Benchmark for SrY2O4 (Pnma)

Volume: calculated: r2SCAN+rVV10 14.46 Å³/atom; r²SCAN 14.62 Å³/atom; HSE06 14.57 Å³/atom; SevenNet-l3i5 (machine-learned potential) 15.05 Å³/atom; HSEsol 14.18 Å³/atom; HSE12s 14.43 Å³/atom; PBEsol 14.31 Å³/atom | lab: 14.58 Å³/atom (diffraction)